Computed values

Li2PbGeS4 (I-42m) | r2SCAN+D3 | volume: 20.5 Å^3/atom
rock-salt HfN (Fm-3m) | PBE+D3 | volume: 11.5 Å^3/atom [lab value: volume = 11.53 Å³/atom (diffraction)]
D022 Al3Nb | DFT-r2SCAN | volume: 15.8 Å^3/atom
lead copper oxide PbCu2O2 (C2/c) | DFT-PBEsol | volume: 14.6 Å^3/atom [lab value: volume = 15.08 Å³/atom (diffraction)]
β-PbO2 | r2SCANh | volume: 13.9 Å^3/atom [lab value: volume = 13.87 Å³/atom (diffraction)]
aluminum bromide AlBr3 (P21/c) | DFT-PBEsol (remark: it relaxed far from the starting structure) | volume: 39.3 Å^3/atom [lab value: volume = 34.16 Å³/atom (293 K, diffraction)]
C15 LuRh2 (Fd-3m) | DFT-r2SCAN | volume: 17.1 Å^3/atom [lab value: volume = 16.58 Å³/atom (diffraction)]
In4Te3 (Pnnm) | B3LYP (remark: it relaxed far from the starting structure) | volume: 37.6 Å^3/atom [lab value: volume = 31.62 Å³/atom (diffraction)]
YFe3 (R-3m) | vdW-DF3-opt2 | volume: 14.5 Å^3/atom
CsIO3 (R3m) | r2SCAN+D3 | volume: 20.1 Å^3/atom [lab value: volume = 20.37 Å³/atom (296 K, diffraction)]
fcc Ca (Fm-3m) | r2SCAN0 | volume: 44.4 Å^3/atom [lab value: volume = 43.63 Å³/atom (299 K, diffraction)]
nickel boride Ni2B (I4/mcm) | DFT (LDA) | volume: 8.2 Å^3/atom [lab value: volume = 8.82 Å³/atom (diffraction)]
CePt intermetallic (Cmcm) | r2SCAN+D3 | volume: 23.6 Å^3/atom [lab value: volume = 23.78 Å³/atom (diffraction)]
A-type Pr2O3 (P-3m1) | r2SCAN+D4 | volume: 15.9 Å^3/atom [lab value: Pr2O3 (P321): volume = 15.40 Å³/atom (diffraction)]
delta-SnAu | optB86b-vdW | volume: 23.2 Å^3/atom [lab value: volume = 22.35 Å³/atom (diffraction)]
chalcopyrite GaCuS2 | DFT-r2SCAN | volume: 18.6 Å^3/atom [lab value: volume = 18.75 Å³/atom (diffraction)]
potassium copper indium selenide K2CuIn3Se6 (C2/c) | DFT-PBEsol | volume: 28.9 Å^3/atom [lab value: volume = 28.88 Å³/atom (293 K, diffraction)]
cubic Laves phase V2Hf | BLYP | volume: 16.8 Å^3/atom [lab value: volume = 16.54 Å³/atom (diffraction)]
CsYCdSe3 (Cmcm) | vdW-DF2 | volume: 34.5 Å^3/atom [lab value: volume = 30.91 Å³/atom (153 K, diffraction)]
SrTa2O6 (Pnma) | r2SCAN0 | volume: 13.0 Å^3/atom [lab value: volume = 13.12 Å³/atom (diffraction)]
barium erbium zinc oxide BaEr2ZnO5 (Pnma) | revPBE+D3 | volume: 13.6 Å^3/atom [lab value: volume = 13.70 Å³/atom (diffraction)]
rutile NiF2 (P42/mnm) | DFT-PBE | volume: 11.5 Å^3/atom [lab value: volume = 11.11 Å³/atom (diffraction)]
yttrium silicide Y5Si3 (P63/mcm) | optB86b-vdW | volume: 24.2 Å^3/atom
LaPO4 (P21/c) | revTPSS | volume: 12.9 Å^3/atom [lab value: volume = 12.66 Å³/atom (diffraction)]
rock-salt HfC (Fm-3m) | vdW-DF-cx | volume: 12.3 Å^3/atom
FeBaSi4O10 (P4/ncc) | DFT-PBEsol | volume: 14.3 Å^3/atom [lab value: volume = 14.19 Å³/atom (diffraction)]
Ba(IO3)2·H2O (C2/c) | B3LYP | volume: 16.1 Å^3/atom [lab value: volume = 14.91 Å³/atom (diffraction)]
D022 Al3Ta | PET-OMATPES (a learned potential that was trained on r2SCAN), at its own relaxed structure and not DFT's | volume: 15.6 Å^3/atom [lab value: volume = 15.75 Å³/atom (293 K, diffraction)]
alpha-CaB4O7 | DFT-HSE06 | volume: 10.0 Å^3/atom
NdPO4 (P21/c) | AM05 | volume: 12.2 Å^3/atom [lab value: volume = 12.14 Å³/atom (diffraction)]
face-centered cubic Pd | BEEF-vdW | volume: 15.8 Å^3/atom [lab value: volume = 14.75 Å³/atom (diffraction)]
rock-salt NdN | DFT-PBEsol | volume: 16.7 Å^3/atom [lab value: volume = 17.08 Å³/atom (diffraction)]